{"formula": "scheelite-type CaMoO4", "xc": "DFT-PBEsol", "calculated smallest direct gap [eV]": 3.37, "lab value": "band gap 3.87 eV (powder, optical band gap)"}
{"formula": "KLu2F7", "sg": "P4/mbm, No. 127", "xc": "DFT-HSE06", "calculated smallest direct gap [eV]": 8.45}
{"formula": "KReCl5", "sg": "C2/c, No. 15", "xc": "DFT-r2SCAN", "calculated smallest direct gap [eV]": 1.09}
{"formula": "Sr3MoO6", "sg": "P21/c, No. 14", "xc": "DFT-HSE06", "calculated smallest direct gap [eV]": 3.90}
{"formula": "Zn3H2Cl4", "sg": "Fdd2, No. 43", "xc": "DFT-HSE06", "calculated smallest direct gap [eV]": 6.05}
{"formula": "Tl2TiOBr4", "sg": "P4mm, No. 99", "xc": "DFT-HSE06", "calculated smallest direct gap [eV]": 2.74}
{"formula": "LiBO2", "sg": "P21", "xc": "r2SCANh", "calculated smallest direct gap [eV]": 6.95, "density [g/cm3]": 2.22, "energy relative to competing phases [meV atom⁻¹]": 26, "lab value": "LiBO2 (P21/c): optical gap 7.56 eV (vacuum-UV transmission cutoff), density 2.18 g/cm³"}
{"formula": "Co2CrSbO6", "sg": "R3, No. 146", "xc": "r2SCAN+U", "calculated smallest direct gap [eV]": 2.90}